First-principles data

Q: What does r2SCAN give for Ca₂HfZrN₄ (I-4m2, no. 119)?
A: The heat of formation is -1.7 eV atom⁻¹.

Q: What does r2SCAN give for LAO (LaAlO₃) (Imma, no. 74)?
A: The heat of formation is -3.6 eV atom⁻¹.
In the lab, La2Al2O6 (R-3c) shows a formation enthalpy of -3588 kJ/mol (298 K).

Task: estimate the r2SCAN result for La₃YO₆ (R-3, no. 148).
Answer: heat of formation -3.7 eV atom⁻¹

Task: estimate the r2SCAN result for SrW₆Br₆Cl₈ (R-3, no. 148).
Answer: heat of formation -1.0 eV atom⁻¹

Task: estimate the r2SCAN result for (SF3)(BF4) (Pnma).
Answer: heat of formation -2.4 eV atom⁻¹
In the lab, (SF3)(BF4) (phase not stated) shows a formation enthalpy of -2025 kJ/mol, or -2.332 eV/atom (298 K).

Task: estimate the r²SCAN+rVV10 result for In₄Se₃S (P6₃mc, no. 186).
Answer: heat of formation -0.7 eV atom⁻¹

Q: What does r2SCAN give for LiAlGeSi₆As₂ (P3m1, no. 156)?
A: The heat of formation is -0.2 eV atom⁻¹.

Q: What does r²SCAN+D4 give for BiAsO₃ (Pna2₁, no. 33)?
A: The heat of formation is -1.4 eV atom⁻¹.

Task: estimate the r2SCAN result for strontium ferrate(VI) (SrFeO₄) (I4₁/a, no. 88).
Answer: heat of formation -1.8 eV atom⁻¹

Q: What does r²SCAN+D4 give for Dy₂ScAlTeSe₅ (Cm, no. 8)?
A: The heat of formation is -1.7 eV atom⁻¹.

Task: estimate the r2SCAN result for KBaBiWO6 (Cm).
Answer: heat of formation -2.3 eV atom⁻¹

Task: estimate the r²SCAN+rVV10 result for TiTe2 (R3m).
Answer: heat of formation -0.7 eV atom⁻¹
Experimentally, TiTe2 (P-3m1) has a formation enthalpy of -50.9 kcal/mol.

Task: estimate the r²SCAN+rVV10 result for Na3Cu3SeS2 (Cmcm).
Answer: heat of formation -0.8 eV atom⁻¹

Q: What does r2SCAN give for InGaO₂ (R-3m, no. 166)?
A: The heat of formation is -1.6 eV atom⁻¹.

Q: What does HSE06 give for MgIn2P12N22 (Pm)?
A: The heat of formation is -0.5 eV atom⁻¹.

Task: estimate the r2SCAN result for half-Heusler yttrium platinum antimonide.
Answer: heat of formation -1.4 eV atom⁻¹

Q: What does r²SCAN+rVV10 give for CsGaSnTe₄ (P4/n, no. 85)?
A: The heat of formation is -0.6 eV atom⁻¹.

Q: What does r2SCAN give for CuZn₂Te₂I (P3m1, no. 156)?
A: The heat of formation is -0.4 eV atom⁻¹.

Q: What does r²SCAN+U give for Mn2GeO6 (P42/mnm)?
A: The heat of formation is -1.9 eV atom⁻¹.

Task: estimate the r2SCAN result for lithium tantalate (LiTaO₃) (Pnna, no. 52).
Answer: heat of formation -2.9 eV atom⁻¹
In experiments on LiTaO3 (rhombohedral, R3c), the formation enthalpy is -1416 kJ/mol (powder, 298 K, oxide melt solution calorimetry with thermochemical cycle).

Q: What does r2SCAN give for NaSrCl4 (I41/amd)?
A: The heat of formation is -2.0 eV atom⁻¹.

Task: estimate the r2SCAN result for Cs₃LiSi₄As₄Te₄ (R3m, no. 160).
Answer: heat of formation -0.4 eV atom⁻¹

Q: What does r²SCAN+rVV10 give for LuNbO3 (Ima2)?
A: The heat of formation is -3.4 eV atom⁻¹.

Task: estimate the r2SCAN result for PaAl₂Ge (P4/mmm, no. 123).
Answer: heat of formation -0.3 eV atom⁻¹